We ran HSE06 on NbAuIn (P63/mmc) and found that its volume per atom is 18.7 A^3/atom.

When CdHg3MgSe5 (Imm2) is calculated with r2SCAN, the volume per atom is 28.8 A^3/atom.

When Ta4CoAl3 (Cm) is calculated with HSE06, the volume per atom is 16.4 A^3/atom.

When C12H12N2Te2 (P-1) (external pressure of 8 GPa) is calculated with r²SCAN+D3(BJ), the volume per atom is 8.6 A^3/atom. When C12H12N2Te2 (P-1) at ambient pressure is measured, the volume is 11.63 Å³/atom (93 K, diffraction).